First-principles data

Crystal, Space group, System, measured, Theory, Remark, Result
WMo3SSe7, -, "nanosheet, +1% biaxial strain in its plane", -, GFN1-xTB (tight binding), -, E(ε) − E(0) 2.012 meV/atom; avg. in-plane σ2D (tension > 0) 0.989 N/m
Zr4Al2CN, "P-31m, #162", -, -, PBEsol, -, mass per unit volume 5.586 g/cc; average nearest-neighbour interatomic distance 2.441 Å; a 5.644 Å; unit-cell parameter c 14.38 Å
perovskite CsCdF3, -, +2% uniaxial strain along [110], -, GW (G₀W₀@PBE), -, calculated band gap 6.03 eV
Li3Co2VO6, "C2/m, #12", -1% uniaxial strain along [010], -, PBEsol, -, longest V–neighbour distance in the first coordination sphere 1.975 Å; average strain perpendicular to the loading direction 0.256 %
Rb2Fe2Si2O7, "P-31m, #162", -, -, PBE+U, -, "calculated E_CBM − E_VBM over the mesh k-points only (may exceed the true Eg, taken as 0 if below 0.1 eV) 0.21 eV"
KLaTe2, "R-3m, #166", -, -, WC, doubtful: it includes the strain energy of another functional's geometry, ΔHf -1.45 eV per atom
Zr3GeO8, "Pmmm, #47", -, -, r2SCAN, -, electron effective mass m* 0.39 m₀
Ti5C2N3, "R-3m, #166", -, -, MACE-MPA-0 (machine-learned potential), -, ΔHf -1.44 eV per atom
SrAgAs, "P63/mmc, #194", +2.4% uniaxial strain along [1-100], unstrained SrAgAs (P63/mmc): volume 24.55 Å³/atom (diffraction), PBE, -, average volume per atom 26.1 Å^3/atom
Na10EuPb12, "I-43m, #217", -, -, PBE+U, -, average volume per atom 33.9 Å^3/atom
Li2SnWO6, R3, -, -, PET-OMat-S+D3(BJ) (machine-learned potential), -, isotropic shear modulus μ (Hill approximation) 83.95 GPa; VRH Young's modulus 208.6 GPa; elastic stiffness constant C11 239.7 GPa; elastic stiffness constant C12 55.89 GPa; elastic stiffness constant C13 94.32 GPa; elastic stiffness constant C33 250.0 GPa
La2ZnNbO6, "P4/mmm, #123", on the lattice of La2ZnVO6, -, PBEsol, -, D(E) averaged from about 0.2 eV below to about 0.2 eV above EF 0.335 states/eV per atom
ordered Ta0.5Nb0.5C, "P4/mmm, #123", -, -, PET-OMat-S (machine-learned potential), -, bulk modulus K 300 GPa
SrCu2PbSe4, "Ama2, #40", -, -, PET-OMAD-S (machine-learned potential), -, average volume per atom 24.4 Å^3/atom
ZrGe2SiS8, "C2/m, #12", -, -, PBEsol, -, calculated band gap 0.00 eV
ordered Mg0.5Zn0.5O, "R-3m, #166", -1.2% biaxial strain in the (0001) plane, -, PBEsol, without LO-TO splitting, ω_max(Γ) 546 cm⁻¹